DFT results

| compound | symmetry | system | experiment | functional | remark | result |
|---|---|---|---|---|---|---|
| monoclinic Cd5 S2 Te4 Zn1 | Cm, #8 | - | - | GGA-PBEsol | - | electron effective mass 0.07 m_e |
| monoclinic Mn1 Si1 Sn5 V2 | C2, #5 | - | - | PBEsol+DMFT | - | largest lasting moment of a d shell in the paramagnet 2.912 μB; largest instantaneous moment of a d shell 3.215 μB |
| tetragonal Rh2 Sc1 Te2 Yb1 | P-4m2, #115 | (001) biaxial strain, ε = +0.5% | - | r2SCAN-L | - | volume 22.0 Å³/atom |
| trigonal Al1 Ga2 In3 P3 Sb3 | P31c, #159 | - | - | SCAN | doubtful: it includes the strain energy of another functional's geometry | energy relative to the P31m order with 67% unlike pairs 0.122 meV/atom |
| tetragonal K2 O6 Po1 Zr1 | P4/mmm, #123 | ordered, space group P4/mmm, 67% unlike pairs | - | LDA | - | calculated band gap 0.00 eV |
| C10Cl4N4S4 | P21/c | - | - | rVV10 | - | formation energy 0.05 eV/atom |
| tetragonal Fe1 Ge2 Mn1 Zr1 | I-4m2, #119 | - | - | MVS | - | magnetic moment 1.09 μB/atom |
| URhAl | P-62m | +1.5% uniaxial strain along [0001] | unstrained URhAl (P-62m): band gap = 0 eV (a metal, no gap) | HISS | - | calculated band gap 0.00 eV |
| trigonal Mg1 O3 Zn2 | P3m1, #156 | +1.2% [11-20] uniaxial strain | Mg1 O3 Zn2 (alloy, P63mc): band gap = 3.99 eV (film, optical transmission) | GW (G₀W₀@r2SCAN) | - | calculated band gap 3.01 eV |
| Ag5Al2 | I4/mmm | at 2.5 GPa | - | GGA-PBEsol | - | volume 15.8 Å³/atom |
| orthorhombic Al4 Ga2 In1 P7 | Imm2, #44 | - | - | GW (G₀W₀@HSE06) | - | calculated smallest direct gap 2.229 eV |
| monoclinic ordered BaSn0.75Ge2.25 | Cm, #8 | - | - | GGA-PBEsol | - | volume 25.2 Å³/atom |
| hexagonal Kr | P6_3/mmc, #194 | - | - | MACE-MPA-0+D3(BJ) (machine-learned potential) | - | volume 50.4 Å³/atom |
| trigonal O6 Ru1 Sr1 Te1 | P312, #149 | - | - | SevenNet-l3i5 (machine-learned potential) | - | lowest optical phonon at the zone centre (negative if imaginary) 113.4 cm⁻¹ |
| tetragonal Au1 Ir3 Y4 | P4/mmm, #123 | external pressure of 3 GPa | - | r2SCAN-L | - | volume 20.4 Å³/atom |
| W2Ru5Ir | Amm2 | - | - | MACE-MPA-0 (machine-learned potential) | - | lowest optical phonon at the zone centre (negative if imaginary) 97.81 cm⁻¹ |
| rhombohedral C1 O1 Se1 | R3m, #160 | - | - | PET-OMAD-S+D3(BJ) (machine-learned potential) | - | volume 21.6 Å³/atom |
| rhombohedral Ir1 Li1 O6 Sn2 | R3, #146 | - | - | MACE-MPA-0 (machine-learned potential) | - | shear modulus (Hill average) 55.71 GPa; Young's modulus (Hill average) 142.1 GPa; elastic constant C11 187.4 GPa; elastic constant C12 73.93 GPa; elastic constant C13 70.44 GPa; elastic constant C33 149.3 GPa |
| orthorhombic ordered K2LiAl0.5Ga0.5P2 | I222, #23 | external pressure of 2 GPa | - | r²SCAN | doubtful | hole mass (harmonic mean over directions) 1.980 m_e |
| gamma-nitrogen (N) | - | - | N2 (Pa-3): optical gap = 8.5 eV (film, 6 K, VUV absorption) | GW (G₀W₀@HSE06) | - | calculated band gap 13.63 eV |
| trigonal As1 In6 N5 | P31m, #157 | - | - | HSE06 | - | calculated band gap 0.43 eV |
| monoclinic Cd1 Pb3 Se1 Te3 | Cm, #8 | (001) biaxial strain, ε = +3% | - | GGA-PBEsol | - | energy relative to the unstrained cell 12.81 meV/atom; mean in-plane stress, positive in tension 2.134 GPa |
| trigonal C1 Se2 | P-3m1, #164 | - | - | MACE-MPA-0 (machine-learned potential) | doubtful: it includes the strain energy of another functional's geometry | formation energy 1.36 eV/atom |
| tetragonal ordered Ba0.8Sr0.2O | I4/m, #87 | - | - | r²SCAN | - | calculated band gap 2.53 eV |
| tetragonal Ba8 C10 La1 Y1 | P4, #75 | - | - | r²SCAN | - | formation energy 1.07 eV/atom |
| rhombohedral Br6 K2 Pd1 | R-3, #148 | - | - | HSE06+D3(BJ) | - | calculated band gap 1.42 eV |
| orthorhombic ordered In0.4Al0.6As0.6Sb0.4 | Imm2, #44 | (001) biaxial strain, ε = +1.5% | - | PBE0 | - | calculated smallest direct gap 1.656 eV |
| trigonal Cl6 Mg2 Pb1 | P-31m, #162 | - | - | HSE06 | - | electron effective mass 0.85 m_e |
| trigonal ordered PtS0.2Se1.6Te0.2 | P3m1, #156 | (0001) biaxial strain, ε = +2% | - | r2SCAN-L | - | density of states within about 0.4 eV of the Fermi level 0.299 states/eV per atom |
| rhombohedral Co1 Mn3 V2 | R-3m, #166 | - | - | SevenNet-0 (machine-learned potential) | without LO-TO splitting | highest zone-center phonon 449 cm-1 |
| body-centered cubic Sn | - | external pressure of 3 GPa | Sn (I41/amd) at ambient pressure: volume = 27.05 Å³/atom (diffraction) | r²SCAN | - | volume 25.5 Å³/atom |
| orthorhombic As1 O8 Sc2 V1 | Amm2, #38 | (001) biaxial strain, ε = +1.5% | - | PET-OMat-S (machine-learned potential) | - | volume 13.7 Å³/atom |